First-principles data

crystal & symmetry & functional & result & experimental value \\
\hline
Sr$_{2}$MgAg$_{2}$ & C2/m, no. 12 & r²SCAN & ΔH$_{f}$ -0.24 eV/atom & - \\
Pt5GeSb & P4/mmm & r²SCAN & maximum ρλ over the transport axes 22.0 ×10⁻¹⁶ Ω m² & - \\
Cu(PF6)F & Imma & r2SCAN+U & nearest-neighbour bond length d(P–F) 1.58 angstrom; nearest-neighbour bond length d(Cu–F) 1.84 angstrom & - \\
GdNi$_{3}$ & R$\bar{3}$m, no. 166 & r²SCAN & V/N 14.3 Å3/atom & volume = 14.70 Å³/atom (diffraction) \\